First-principles data

formula  symmetry  case  theory  remark  net moment [μB/atom]  experiment
beta-MnO2  P42/mnm  (100) surface, 6.7 Å film  PBE  not the ground state  1.00  -
TiVO4  I-4m2  -  PBEsol  -  0.16  -
MnFeCoSi  F-43m  -  PBE  -  1.00  saturation moment per atom 1.012 μB (5 K, SQUID magnetometry)
(11-20) CuCo surface  R-3m  8.6 Å thin film  PBEsol  -  0.82  -
Pr  Fm-3m  -  PBE  -  2.79  -
Co3Ti3Si2Ge  P-6  -  PW91  -  0.00  -
(110) Fe2MnSi surface  Fm-3m  7.7 Å thin film  PBEsol  doubtful  0.50  -
(001) NiCoFe2 surface  Cmcm  8.2 Å thin film  PBE  -  2.02  -
hexagonal FeTe  P63/mmc  (11-20) surface, 8.0 Å film  PBEsol  doubtful  1.00  -
(111) L12 FeNi3 surface  Pm-3m  8.2 Å thin film  PBE  -  1.23  -
Ni2Pt  -  thin film exposing the (110) face, approx. thickness: 8 Å, orientation: {100} (parent cubic basis), substitution: Au for outermost Pt  PBEsol  -  0.49  -
(110) NiPdCo surface  I4mm  9.2 Å thin film  PBE  -  0.98  -
PtMnSb  -  thin film exposing the (110) face, ~11 Å thick  PBEsol  -  1.37  -
VO2(R)  -  (001) surface, 7.0 Å thin film  PBE+D2  -  0.20  -
(001) NiPd surface  C2/m  8.6 Å thin film  PBEsol  -  0.53  -
(100) NbTiO4 surface  I-4m2  5.9 Å thin film  PBE  -  0.00  -
(110) Zn2CuMn surface  P4/mmm  7.7 Å thin film  PBE  -  0.80  -
ZrVSe2Te2  Pm  -  PBE+D3(BJ)  -  0.21  -
CuNi  -  thin film exposing the (001) face, approx. thickness: 8 Å, orientation: {311} (parent cubic basis), substitution: Ag for outermost Cu  PBE  -  0.17  -
Bi2TiAlO6  I4mm  -  PBEsol  -  0.05  -
Co2Cu  C2/m  -  PBE  -  1.06  -
CoMnP  Pnma  -  PBE  -  0.99  saturation moment per atom 1.01 μB (powder, magnetization)
(10-10) PdMnTe2 surface  P-3m1  7.1 Å thin film  PBEsol  -  0.94  -
MnP2GeSe6  C2  2D sheet, number of layers: 1  rev-vdW-DF2  -  0.50  -
VTiS4  P2/m  2D sheet, thickness of 2 layers  PBE+D3(BJ)  -  0.09  -
(110) LiGd surface  Pm-3m  5.2 Å thin film  r²SCAN+D4  -  4.46  -
SrMn2P2  P-3m1  (11-20) surface, 3.8 Å film  PBEsol  -  1.27  -
Ni2CdO4  I41/a  -  PBE  -  0.29  -
(10-10) NiMnTe2 surface  P-3m1  14.1 Å thin film  WC  -  0.85  -
(010) FeCo surface  Cmme  4.0 Å thin film  revPBE  -  2.32  -
Cu3Co  Pm-3m  -  PBE  -  0.30  -
MnTiSr2O6  P4/mmm  -  rSCAN  -  0.30  -